{"compound": "Co2Ni2In2BiSb", "space_group": "Pm", "system": "SL with (m, n) = (1, 1)", "method": "rMGGAC", "theoretical electronic band gap [eV]": 0.00}
{"compound": "Sr2MnZnO2S2", "space_group": "P3m1", "method": "N12-SX", "theoretical electronic band gap [eV]": 2.41}
{"compound": "silver gallium selenide", "space_group": "P-4m2", "method": "DFT (LDA)", "theoretical electronic band gap [eV]": 0.00, "observed": "AgGaSe2 (chalcopyrite, I-42d): band gap 1.8 eV (298 K, direct)"}
{"compound": "SnSeS", "space_group": "P-3m1", "system": "SL with (m, n) = (4, 4)", "method": "v2-sregTM", "theoretical electronic band gap [eV]": 0.85, "observed": "SnSeS (alloy, P-3m1): band gap 1.59 eV (nanostructure, diffuse reflectance)"}
{"compound": "Sr4SbBiO", "space_group": "I4mm", "method": "DSH", "theoretical electronic band gap [eV]": 1.65}
{"compound": "Ni2AlSi2", "space_group": "P-3m1", "method": "AM05", "theoretical electronic band gap [eV]": 0.00}
{"compound": "barium pernitride", "space_group": "C2/c", "method": "hybrid DFT (HSE06)", "theoretical electronic band gap [eV]": 0.00}
{"compound": "ordered Sc0.5In0.5N", "space_group": "Cmmm", "system": "SL with (m, n) = (1, 1)", "method": "evGW@r2SCAN", "theoretical electronic band gap [eV]": 2.50}